| crystal | space group | case | method | remark | result | measured |
|---|---|---|---|---|---|---|
| Ba3InTa4O12 | Im-3m | - | r²SCAN | - | cell volume per atom 13.6 Å^3/atom | - |
| CdSn2O5 | C2/c | (310) surface | r2SCAN+rVV10 | - | specific surface energy 1.46 J m-2 | - |
| WRh2 | Pnma | - | r²SCAN | - | cell volume per atom 14.3 Å^3/atom | - |
| NO2F | C2/c, No. 15 | - | BSE on r2SCAN | - | fluorine K-edge XANES linear dichroic signal 12.18 Mb; E_CBM − E_peak for the first F K-edge XANES peak (BSE) 6.2 eV | - |
| rock-salt SrTe | - | - | r2SCAN+rVV10 | - | bulk modulus 37 GPa | bulk modulus = 40 GPa |
| CaMgN | C2/m, No. 12 | - | r²SCAN | - | calculated band gap Eg 0.00 eV | - |
| AlWO4 | C2/m, No. 12 | - | HSE | - | calculated smallest direct band-gap energy Eg,dir 2.39 eV | - |
| MgZnO2 | R-3m, No. 166 | - | ensemble Monte Carlo (on r2SCAN's valleys corrected by HSE06) | still rising where the simulation ends | peak electron drift velocity 2.58 10⁷ cm/s | - |
| Ga4Al2P4S3 | Imm2, No. 44 | - | r2SCANh | - | net magnetization 0.00 μB per atom | - |
| HgZnTe2 | Pna21, No. 33 | - | strained cells' levels (r2SCAN, without spin-orbit coupling) | - | valence-band deformation potential 2.7 eV | - |
| Fe4AlSi3 | Im-3m, No. 229 | spin-orbit: if heavy | phonons alone in r2SCAN, at 300 K | - | intrinsic (phonon-limited) resistivity ρ at 300 K 4.14 micro-ohm cm; conduction-electron mean free path at 300 K calculated with r2SCAN plus any correction for spin-orbit interaction 41.0 nm | - |
| Sc4O5 | I4/m, No. 87 | spin-orbit: if heavy | r²SCAN | - | r2SCAN resistivity of a square wire of width 8 nm at 300 K, including any spin-orbit correction 30.1 micro-ohm cm | - |
| wurtzite CdSe | P63mc | - | r2SCAN+rVV10 | - | cell volume per atom 28.4 Å^3/atom | volume = 28.05 Å³/atom (diffraction) |
| Sr3LaO4 | Pm-3m, No. 221 | wavelength: 555, thickness: 200 | GGA-PBEsol | - | a* value -4; yellowness (b*) 13; C* 14; α_sol (flat surface) 57 %; daylight transmittance at a film thickness of 200 nm 11 %; width of the photon-energy range with indefinite permittivity 0.00 eV | - |
| ZnSb2 | Pna21, No. 33 | - | HSE | - | calculated smallest direct band-gap energy Eg,dir 1.33 eV | - |
| IrOs2O6 | P42/mnm, No. 136 | - | GGA-PBEsol | - | density ρ 11.72 g/cm³; D(EF) 0.54 per eV per atom | - |
| YTc2Si | Cmcm, No. 63 | - | r2SCAN+rVV10 | - | cell volume per atom 18.2 Å^3/atom | - |
| Li4ON2 | Imm2 | - | GGA-PBEsol | - | cell volume per atom 9.4 Å^3/atom | - |
| calcite-type ScBO3 | - | - | r2SCAN+rVV10 | - | net magnetization 0.00 μB per atom | - |
| SrO2 | I4/mmm, No. 139 | - | DD-r2SCANH with spin-orbit coupling | - | calculated band gap Eg 6.43 eV | - |
| MgHgO2 | R-3m, No. 166 | - | r2SCAN, Reuss's bound at 300 K | - | Reuss bulk modulus KR at 300 K (r2SCAN) 91.1 GPa | - |
| chalcopyrite MgGeP2 | - | - | HSE | - | net magnetization 0.00 μB per atom | - |
| HfTaAl6 | I4mm | (112) surface | r²SCAN | - | specific surface energy 1.57 J m-2 | - |
| ZnSiO3 | R3c, No. 161 | - | r²SCAN | without LO-TO splitting | highest phonon wavenumber at q = 0 (without LO–TO splitting) 842 cm-1 | - |
| Sc3Sb2Te | Immm, No. 71 | - | r2SCAN+rVV10 | - | net magnetization 0.00 μB per atom | - |
| Ni2FeF6 | Pbcn | - | r2SCAN+U | - | maximum on-site magnetic moment 3.48 Bohr magnetons; saturation magnetization 0.00 T; E(lowest non-FM order) − E(FM) -17 meV per magnetic atom | - |
| Be4SiO6 | C222, No. 21 | - | HSE | - | calculated smallest direct band-gap energy Eg,dir 8.53 eV | - |
| (01-12)-oriented TmScO3 surface | R-3, No. 148 | - | r²SCAN | - | specific surface energy 1.32 J m-2 | - |
| Cu2Hg2AsI3 | P-4m2, No. 115 | - | HSE | - | calculated band gap Eg 0.90 eV | - |
| LiCa2SbO | P4/mmm, No. 123 | - | r2SCAN+rVV10 | - | E_f -1.93 eV atom⁻¹ | - |
| (01-12)-oriented LiPdGa surface | P-3m1, No. 164 | - | r²SCAN | - | specific surface energy 1.01 J m-2 | - |
| KBaBi | F-43m, No. 216 | - | r²SCAN | - | ε_elec from r2SCAN 6.06 | - |